Calculated properties

When GeV2C2Sn (I-4m2) is calculated with r2SCAN, the E_form is 0.54 eV atom⁻¹.

When Mg3TeSe2 (Immm) is calculated with WC, the lowest optical-branch frequency at the BZ center (negative for an imaginary mode) is 77.70 cm⁻¹.

We ran PBEsol on CuMo8 (I4/mmm) and found that its single-crystal elastic constant C33 is 429.8 GPa, its single-crystal elastic constant C44 is 97.39 GPa, its Poisson's ratio (Voigt–Reuss–Hill average) is 0.349, its longitudinal wave velocity of the polycrystalline aggregate is 6.049 km s⁻¹, its polycrystalline shear wave velocity is 2.913 km s⁻¹ and its Θ_D (elastic) is 395.4 K.

When In4GaPSb4 (R3m) is calculated with HSE06, the average DOS within approximately ±0.2 eV of the Fermi level is 0.045 states/eV per atom.

When W2VS4Te2 (P3m1) is calculated with rev-vdW-DF2, the mean atomic volume is 20.5 A^3/atom.

We ran PET-MAD-S 1.6 (machine-learned potential) on Sn4PbSe5 (I4/m) (+2.4% uniaxial strain along [100], other dimensions held) and found that its strain energy per atom is 4.610 meV/atom and its σ (uniaxial, tension positive) is 2.151 GPa.

When orthorhombic calcium zirconium oxide is calculated with MACE-MPA-0 (machine-learned potential), the mean atomic volume is 13.4 A^3/atom. As measured, CaZrO3 (Pnma) has a volume of 12.87 Å³/atom (diffraction).

We ran GW (G0W0 from PBE) on KAlO2 (potassium aluminate) (P6_3/mmc) and found that its calculated min. direct gap is 7.169 eV.

When PbLiSeF (P4/nmm) is calculated with HSE06, the mean atomic volume is 19.2 A^3/atom.

We ran LAK on Pt3Ni2CuAl6 (Cmmm) and found that its calculated electronic band gap is 0.00 eV.

When Ti4CrPt3 (P4/mmm) is calculated with PBEsol, the mean atomic volume is 14.7 A^3/atom.

When CaCdTi4O8 (Amm2) is calculated with r2SCAN, the E_form is -2.92 eV atom⁻¹.

When Sc4Ag2AuAl (R-3m) is calculated with r2SCAN, the bulk modulus is 94 GPa.

We ran B1WC on In2Ti2O7 (C2/m) and found that its calculated min. direct gap is 4.668 eV.

We ran PBEsol on NaIn3As2Se2 (P-4m2) and found that its crystallographic density D_x is 4.763 g/cm3, its average nearest-neighbor distance is 2.651 Å, its lattice constant a is 4.266 Å, its unit-cell parameter c is 12.94 Å and its mean distance between the sodium site and the 4 closest atoms is 2.847 Å.

When LaPdPtGe2 (I-4m2) is calculated with MACE-MPA-0 (machine-learned potential), the lowest optical-branch frequency at the BZ center (negative for an imaginary mode) is 38.13 cm⁻¹.

When Ti2Nb2WRu3 (I4mm) is calculated with LDA (remark: doubtful: it includes the strain energy of another functional's geometry), the energy relative to the P4mm ordering with 17% unlike pairs is -16.81 meV/atom.

We ran PBEsol on Ta4Cu (I4/m) and found that its average DOS within approximately ±0.2 eV of the Fermi level is 1.014 states/eV per atom, its arithmetic mean of the Voigt and Reuss shear moduli is 46.25 GPa, its modulus of elasticity (Hill average) is 128.7 GPa, its single-crystal elastic constant C11 is 258.5 GPa, its single-crystal elastic constant C12 is 162.4 GPa and its single-crystal elastic constant C13 is 171.1 GPa.

When Bi2STe2 (P2/m) is calculated with BEEF-vdW, the calculated electronic band gap is 0.73 eV. In experiments on Bi2STe2 (R-3m), the band gap is 0.22 eV (polycrystal, from the Seebeck coefficient against temperature).

When MgCuCl3 (R-3) is calculated with PET-OMAD-S (machine-learned potential) (remark: without LO-TO splitting), the highest optical phonon frequency at Γ is 315 cm⁻¹.

We ran r²SCAN+rVV10 on Si4H8N2S2 (C2/c) (-2% equibiaxial strain in (100)) and found that its first-shell N bond distance (max.) is 1.468 Å and its out-of-plane strain normal to (100) is 1.457 %.

We ran r²SCAN+rVV10 on IrCuZnGa (I-4m2) and found that its average DOS within approximately ±0.2 eV of the Fermi level is 0.294 states/eV per atom and its average band velocity magnitude at E_F is 7.586 10⁵ m/s.

We ran MACE-MPA-0 (machine-learned potential) on Mn3Pd5 (P2/m) and found that its mean atomic volume is 15.4 A^3/atom.

We ran OFR2 on Ti2Nb2B3 (R-3m) and found that its average DOS within approximately ±0.2 eV of the Fermi level is 0.861 states/eV per atom.